BaNi12B6 (space group R-3m), (02-21) surface, no spin by r²SCAN => surface formation energy 1.9 J m⁻²
magnesium gallium selenide (MgGa2Se4) (space group P-42m, tetragonal) by HSE06+D3 => theoretical band gap 2.4 eV [experiment: MgGa2Se4 (defect chalcopyrite-like, tetragonal, I-4): band gap = 2.96 eV (powder, 300 K, UV-Vis-NIR diffuse reflectance)]
⅔ CN + ⅓ Cl on the C face of 3C-SiC(111) by our DFT code (r2SCAN) => ionization energy I 10.4 eV, electron affinity 8.64 eV
CaBiO2Cl (space group R-3m) by r2SCAN+rVV10 => theoretical isolated monolayer bandgap 3.15 eV
MgPt2Sb (space group Fm-3m) by r²SCAN => theoretical density 12.81 g/cm³, signed distance to the hull of all other phases (positive above) 201 meV/atom, cohesive energy Ec 4.40 eV per atom, DOS(EF) 0.30 per eV per atom
Si: silicon with 1 P added and 3 Si removed, in charge state +1, structure 5d671c by our DFT code (PBEsol) => total energy change from the initial state -1.30 eV
RbIrSn4 (space group I4/mcm, tetragonal) by GGA-PBE => total magnetic moment per atom 0.0 μB/atom
CaScGa (space group I4/mmm, tetragonal) by GGA-PBE => E_f -0.4 eV per atom
BaSrP2O7 (space group Cmc2_1, orthorhombic) by PBEsol ΔSCF, scaled to measurement => lowest Ce³⁺ 4f–5d absorption energy 3.90 eV, Ce³⁺ 5d–4f emission energy 3.60 eV
Li3ZnInS4 (space group Pc, monoclinic) by r²SCAN => total magnetic moment per atom 0.0 μB/atom
PbMgTeO6 (space group P312, trigonal) by r²SCAN => E_f -1.5 eV per atom
strained MgO/NiO/MgO/Pd(100) (ε = +2%) by VASP (PBE+U) => Φ 3.30 eV, E_ord 69.0 meV, work of separation (WoS) 0.726 J m⁻²
RbNa5Be8O11 (space group P-1) by r²SCAN => E_f -2.4 eV per atom
Ca7Ag4Si4 (space group Immm, orthorhombic) by r²SCAN => V/N 25 Å³ per atom
NiPtSi (space group P-62m, hexagonal) by r²SCAN => E_f -0.6 eV per atom
cubic GaN, doped with 10^18 cm⁻³ Mg, grown at 1050 °C with anion share 0 by our DFT code (r2SCAN) => EF(300 K) 0.140 eV, acceptor binding energy 0.127 eV
CsSc5AlTe2 (space group P4/mmm, tetragonal) by GGA-PBE => maximum on-site magnetic moment 0.32 μB, saturation magnetic polarisation Js 0.09 T, Fermi-level spin polarization magnitude 42 %, ferromagnetic stabilization energy relative to the lowest competing magnetic order 0.0 meV per magnetic atom
fourfold-coordinated vacancy in ZrO2 at Δμ(O) = −2 eV by HSE06 => thermal ionization energy of the first trapped electron 2.06 eV, relaxation energy of the first added electron 1.18 eV, optical trap energy of the first electron 3.24 eV, effective electron correlation energy U 0.373 eV, Eb 0.000 eV
ThRu6P4 (space group P-6m2, hexagonal) by r²SCAN => total magnetic moment per atom 0.0 μB/atom
50% WSe2-alloyed WS2:Nb (N_Nb = 10^19.6 cm⁻³, T_growth = 1050 °C, anion share = 0.7) by VASP (PBEsol with hybrid band edges) (remark: in holes, at the solubility limit) => log10 of the maximum achievable doping in cm⁻³ 20.62
cesium aluminum hydride (CsAlH4) (space group I4_1/amd, tetragonal) by HSE06 => theoretical lowest direct bandgap 5.56 eV
YCoSn (space group Pnma, orthorhombic) by r²SCAN => saturation magnetic polarisation Js 0.00 T, Fermi-level spin polarization magnitude 0.0 %, ferromagnetic stabilization energy relative to the lowest competing magnetic order -55 meV per magnetic atom
aluminum oxychloride (AlOCl) (space group Pmmn, orthorhombic) by r²SCAN => r2SCAN-calculated ε_inf 2.91
TiPdPb (space group F-43m, cubic), (311) surface by r2SCAN+rVV10 (remark: may be polar) => surface formation energy 1.6 J m⁻²
alpha-niobium oxyphosphate by r2SCAN+rVV10 => theoretical density 4.11 g/cm³, signed distance to the hull of all other phases (positive above) -51 meV/atom, cohesive energy Ec 6.24 eV per atom
Cs2PdPt (space group Amm2, orthorhombic), (001) surface by r2SCAN+rVV10 => surface formation energy 0.2 J m⁻²
sample of Si with an initial P concentration of 4×10²⁰ cm⁻³ in the top 33 nm and a background Ga concentration of 5×10¹⁸ cm⁻³, held at 1180 °C for 0.001 seconds by VASP (LDA) => dopant drive-in 2.27 nm, sheet resistance 156 Ω/sq, junction abruptness 0.549 nm/decade, active doping level at the surface 32.3 10¹⁹ cm⁻³
LaRhGe (space group P21/c) by r²SCAN => total magnetic moment per atom 0.0 μB/atom
TaNb4Te3S (space group Cm, monoclinic) by r2SCAN+rVV10 => V/N 20 Å³ per atom
Ra5Nb2O9(O2) (space group Cm, monoclinic) by r²SCAN => total magnetic moment per atom 0.0 μB/atom
WS2:As ([As] = 10^19 cm⁻³, growth temperature 900 °C, anion share 0.1) by VASP (PBEsol) => log₁₀(p/cm⁻³) 18.40, supersaturation (μ − μ_sat) -0.266 eV
BaPdH (space group Cmcm, orthorhombic) by r²SCAN => E_f -0.4 eV per atom